Experimentally, Bi2S3 (Pnma) has a smallest direct gap of 1.7 eV (electrodeposited film). When Bi2S3 (Pccn) (under biaxial strain of +2.4% in the (001) plane, other dimensions fixed) is calculated with DFT (PBEsol), the calculated lowest direct bandgap is 1.456 eV.
In experiments on LaHfNO2 (Pnma), the band gap is 3.35 eV. We ran HSE06@PBE on LaHfNO2 (Pmma) and found that its calculated lowest direct bandgap is 2.500 eV.
We ran DD-r²SCANH on RuO4 (C2/c) (+1% biaxial strain parallel to (001)) and found that its calculated lowest direct bandgap is 4.816 eV.
We ran HSE06 hybrid DFT on ordered Mg0.5Cd0.5GeO2 (Pmm2) and found that its calculated lowest direct bandgap is 1.178 eV.
In the lab, unstrained ZnTe (zincblende, F-43m) shows a band gap of 2.3 eV. When ZnTe (P6422) (-3.6% biaxial strain in the (11-20) plane) is calculated with QSGW, the calculated lowest direct bandgap is 1.638 eV.
When SrMg2Nb2O8 (R3m) is calculated with PBE0, the calculated lowest direct bandgap is 5.979 eV.
We ran HSE06@PBE on ordered SnS1.5Se0.5 (P3m1) and found that its calculated lowest direct bandgap is 1.874 eV.
We ran DSH on AsCl3 (R-3) and found that its calculated lowest direct bandgap is 7.014 eV.
We ran r2SCAN meta-GGA on alpha-BeBr2 and found that its calculated lowest direct bandgap is 6.027 eV.
We ran HSE06+D3(BJ) on C3H7NO2Se (P2_12_12_1) (at the lattice parameters of C3H7NO2S) and found that its calculated lowest direct bandgap is 5.567 eV.
When HfSi5N8 (I-4) (+1% biaxial strain parallel to (001)) is calculated with GW (G0W0@HSE06), the calculated lowest direct bandgap is 5.271 eV.
We ran TASK on BeCd3SeTe3 (Amm2) (on the lattice of BeZn3SeTe3) and found that its calculated lowest direct bandgap is 2.516 eV.
When Sn4H8N2S2 (C2/c) (under biaxial strain of +2% in the (001) plane, other dimensions fixed) is calculated with DSH, the calculated lowest direct bandgap is 3.910 eV.
We ran DFT (PBEsol) on ScGeNO2 (I212121) and found that its calculated lowest direct bandgap is 2.000 eV.
Experimentally, YVO4 (zircon, I41/amd) at ambient pressure has a band gap of 3.8 eV (single crystal, optical absorption and reflectance). We ran HLE17 on scheelite-type YVO4 (I41/a) (at 1.5 GPa) and found that its calculated lowest direct bandgap is 2.851 eV.
We ran HSE06@PBE on ordered Rb0.5Na0.5TaO3 (Amm2) (at the lattice parameters of KNaTa2O6) and found that its calculated lowest direct bandgap is 4.168 eV.